Calculated properties

compound	symmetry	system	theory	remark	result	observed
rutile TiO2 with 2 Al for Ti and 1 O vacancy in 8 formula units	-	lowest arrangement found, (110) film clamped to the lattice of MoO2, space group P1, the ideal rutile cell's axes a ≤ b	PBEsol	not checked against measurements	unit cell parameter a 4.721 Å; cell length b 4.730 Å; c-axis length 2.774 Å; formula unit volume Vfu 30.96 Å3; maximum deviation from 90° of the angles between lattice vectors 1.0 deg	-
perovskite modification of BaTiO3	-	(001) film coherently strained to SrRuO3, space group P4mm, pseudocubic axes with a ≤ b	r2SCAN+rVV10	not checked against measurements	unit cell parameter a 3.910 Å; cell length b 3.910 Å; c-axis length 4.158 Å; formula unit volume Vfu 63.56 Å3; average bond angle at anions shared by neighboring octahedra 172.8 deg	-
rock-salt MgO supercell with 4 of its 16 Mg atoms replaced by Be	-	one quasi-random supercell, film orientation: (111), biaxial strain: -2%, space group: P1, pseudocubic axes: a ≤ b ≤ c	PBEsol	not checked against measurements; for one orientation of the dopants	unit cell parameter a 4.101 Å; cell length b 4.120 Å; c-axis length 4.199 Å; formula unit volume Vfu 17.72 Å3; maximum deviation from 90° of the angles between lattice vectors 2.2 deg	-
ZrO2 (polar orthorhombic Pca2₁) doped with Mg on 9.38% of the cation sublattice and charge-balanced by vacancies on 4.69% of O sites	-	no applied stress, one SQS realization with cell contents Zr29Mg3O61	PBEsol	not checked against measurements; a more distorted form of the stress-free polar phase is lower	a lattice parameter 5.200 Å; b-axis length 5.070 Å; unit-cell parameter c 5.075 Å	-
NaCl-type tin arsenide	-	-	PBEsol	-	unit-cell parameter a 5.7131 Å	a = 5.721 Å (rock salt (NaCl type), powder XRD)
Pca2₁ Hf0.5Zr0.5O2 with 12.5% C on the cation sites	-	no applied stress, one SQS realization with cell contents Hf14Zr14C4O64	PBEsol	not checked against measurements	a lattice parameter 5.261 Å; b-axis length 5.030 Å; unit-cell parameter c 5.077 Å	-
Hf0.5Zr0.5O2 (polar orthorhombic Pca2₁) doped with Ba on 3.12% of the cation sublattice and charge-balanced by vacancies on 1.56% of O sites	-	film orientation (001), +3% biaxial strain, Zr16Hf15BaO63 simulation cell, one quasi-random structure	PBEsol	not checked against measurements	a lattice parameter 5.420 Å; b-axis length 5.188 Å; unit-cell parameter c 5.003 Å	-
polar orthorhombic (Pca21) ZrO2 with Si on 3.12% of the cation sites and uncompensated vacancies on 1.56% of the O sites	-	stress-free, one quasi-random Zr31SiO63 cell	r2SCAN+rVV10	not checked against measurements	a lattice parameter 5.270 Å; b-axis length 5.046 Å; unit-cell parameter c 5.053 Å	-
RhMg2	I4/mmm, #139	-	RPBE	-	unit-cell parameter a 3.2326 Å; c-axis length 10.288 Å	-
rock salt GaN with Zn on 25% of the cation sites and Nb on 12.5% of the cation sites	-	stress-free, one quasi-random Ga30Zn12Nb6N48 cell	LDA	not checked against measurements	a lattice parameter 4.247 Å	-
anatase-type TiO2 containing 2 interstitial H and 2 Ti-site La for every 8 formula units	-	stress-free P-1 cell, most stable atomic arrangement found, axes from the ideal anatase unit cell (a ≤ b)	r2SCAN+rVV10	not checked against measurements; the anatase cell is partly reconstructed	unit cell parameter a 3.729 Å; cell length b 3.974 Å; c-axis length 10.916 Å; formula unit volume Vfu 39.64 Å3; maximum deviation from 90° of the angles between lattice vectors 10.7 deg	-
layered hexagonal (held flat) AlN with Ca on 8.33% of the cation sites and Hf on 8.33% of the cation sites	-	stress-free, one quasi-random Al40Ca4Hf4N48 cell	r2SCAN	not checked against measurements	a lattice parameter 3.383 Å; unit-cell parameter c 4.298 Å	-
wurtzite ZnO doped with 8.33% Be on the cation sites	-	film orientation (0001), +1% biaxial strain, Zn44Be4O48 simulation cell, one quasi-random structure	r2SCAN+rVV10	not checked against measurements	a lattice parameter 3.210 Å; unit-cell parameter c 5.071 Å	-
hexagonal wurtzite Al0.75Sc0.25N having Be on 12.5% of its cation sites and compensating vacancies on 4.17% of its N sites	-	no applied stress, one SQS realization with cell contents Al30Sc12Be6N46	PBEsol	not checked against measurements	a lattice parameter 3.210 Å; unit-cell parameter c 4.943 Å	-
polar orthorhombic (Pca21) ZrO2 with Ca on 3.12% of the cation sites and compensating vacancies on 1.56% of the O sites	-	(001) film at 0% biaxial strain, one quasi-random Zr31CaO63 cell	LDA	not checked against measurements	a lattice parameter 5.214 Å; b-axis length 5.020 Å; unit-cell parameter c 5.051 Å	-
wurtzite AlN with Sr on 8.33% of the cation sites and Ti on 8.33% of the cation sites	-	stress-free, one quasi-random Al40Sr4Ti4N48 cell	PBEsol	not checked against measurements	a lattice parameter 3.199 Å; unit-cell parameter c 5.062 Å	-